Simulation summary

DFT-PBEsol gives Cd₃HgSe₄ (No. 121) (remark: without LO-TO splitting) a highest zone-center phonon frequency of 190 cm-1.
DFT-PBEsol predicts that Ca₆Al₂C (No. 12) (remark: without LO-TO splitting) has a highest zone-center phonon frequency of 431 cm-1.
hybrid DFT (HSE06) predicts that ZnCrF₆ (No. 148) ([0001] axis strained by +2.4%, remaining dimensions unchanged) (remark: without LO-TO splitting) has a highest zone-center phonon frequency of 664 cm-1.
DFT-PBEsol gives NaBrCl2 (P63/mmc) (remark: without LO-TO splitting) a highest zone-center phonon frequency of 316 cm-1.
PET-OMat-S (machine-learned potential) gives La₂AlCd (No. 123) (using the La₂InCd cell parameters) (remark: without LO-TO splitting) a highest zone-center phonon frequency of 186 cm-1.
DFT-PBEsol predicts that Fe₂Sb₂O₇ (No. 12) (remark: not the ground state; without LO-TO splitting) has a highest zone-center phonon frequency of 802 cm-1.
AM05 predicts that KMgBiBr6 (P312) (remark: without LO-TO splitting) has a highest zone-center phonon frequency of 257 cm-1.
DFT-PBEsol predicts that Ta2Nb2Pt (Cm) (+2.4% uniaxial strain along [010]) (remark: without LO-TO splitting) has a highest zone-center phonon frequency of 239 cm-1.
DFT (r2SCAN) gives Ga₂PN (No. 123) ((001) plane strained biaxially by +2.4%) (remark: without LO-TO splitting) a highest zone-center phonon frequency of 430 cm-1.
DFT-PBEsol predicts that Ta₂W₃CN₄ (No. 187) (remark: without LO-TO splitting) has a highest zone-center phonon frequency of 712 cm-1.
DFT-PBEsol predicts that chalcopyrite LiInTe₂ (remark: without LO-TO splitting) has a highest zone-center phonon frequency of 329 cm-1.
PET-OMAD-S (machine-learned potential) predicts that Cs₂HgPbSe₄ (No. 82) (remark: without LO-TO splitting) has a highest zone-center phonon frequency of 188 cm-1.
PET-OMAD-S (machine-learned potential) predicts that Sr₂LuWO₆ (No. 12) (remark: without LO-TO splitting) has a highest zone-center phonon frequency of 758 cm-1.
PET-OMAD-S (machine-learned potential) predicts that SnPbInI₇ (No. 8) (remark: without LO-TO splitting) has a highest zone-center phonon frequency of 172 cm-1.
DFT-PBEsol predicts that AgBi₃S₆ (No. 2) (remark: without LO-TO splitting) has a highest zone-center phonon frequency of 332 cm-1.
SOGGA predicts that Lu₃Zr (No. 221) (using the Sc₃Zr cell parameters) (remark: without LO-TO splitting) has a highest zone-center phonon frequency of 151 cm-1.
DFT (r2SCAN) gives Ru₂Rh₄In₅Ga (No. 107) (remark: without LO-TO splitting) a highest zone-center phonon frequency of 233 cm-1.
hybrid DFT (HSE06) predicts that BaPtSnGe₂ (No. 107) (remark: without LO-TO splitting) has a highest zone-center phonon frequency of 191 cm-1.
hybrid DFT (HSE06) gives CsAlSe₃ (No. 9) ((001) biaxial strain, ε∥ = +1.6%, ε⊥ = 0) (remark: without LO-TO splitting) a highest zone-center phonon frequency of 403 cm-1.
hybrid DFT (HSE06) predicts that MnCo₂Pb₃ (No. 65) (using the MnCo₂Sn₃ cell parameters) (remark: doubtful: it relaxed to a cell whose proportions differ from the given one's by over 8%; without LO-TO splitting) has a highest zone-center phonon frequency of 257 cm-1.
DFT (r2SCAN) gives KCaCoH₆ (No. 216) (remark: without LO-TO splitting) a highest zone-center phonon frequency of 1823 cm-1.
vdW-DF-cx predicts that Au₂ZnGeTe₄ (No. 82) (remark: without LO-TO splitting) has a highest zone-center phonon frequency of 214 cm-1.
HSEsol gives SiC (P3m1) (+3% biaxial strain in the (11-20) plane, other dimensions held) (remark: without LO-TO splitting) a highest zone-center phonon frequency of 898 cm-1. Experimentally, unstrained SiC (3-layer polytype, F-43m) has a highest zone-centre phonon of 795 cm⁻¹ (Raman).
MACE-MPA-0 (machine-learned potential) predicts that Pb₄HgS₃Se₂ (No. 107) (remark: without LO-TO splitting) has a highest zone-center phonon frequency of 218 cm-1.
PET-OMat-S (machine-learned potential) predicts that Ti2W3CN4 (P3m1) (remark: without LO-TO splitting) has a highest zone-center phonon frequency of 673 cm-1.
MACE-MPA-0 (machine-learned potential) predicts that Co₂Al₂SnSi (No. 74) (remark: without LO-TO splitting) has a highest zone-center phonon frequency of 370 cm-1.
Stillinger-Weber (force field) predicts that Zn₂CdHgS₃Se (No. 6) ((001) plane strained biaxially by +2.4%) (remark: without LO-TO splitting) has a highest zone-center phonon frequency of 426 cm-1.
PET-OMat-S (machine-learned potential) gives MgYCo₄ (No. 216) (remark: without LO-TO splitting) a highest zone-center phonon frequency of 272 cm-1.
hybrid DFT (HSE06) predicts that Ti₂AlC (No. 160) (remark: without LO-TO splitting) has a highest zone-center phonon frequency of 672 cm-1.
DFT (r2SCAN) gives CsNaPdH₂ (No. 107) ((001) plane strained biaxially by +1.5%) (remark: without LO-TO splitting) a highest zone-center phonon frequency of 1759 cm-1.
DFT (r2SCAN) predicts that AuMg₄ (No. 139) (remark: without LO-TO splitting) has a highest zone-center phonon frequency of 279 cm-1.
hybrid DFT (HSE06) gives TaSi (No. 62) (remark: without LO-TO splitting) a highest zone-center phonon frequency of 449 cm-1.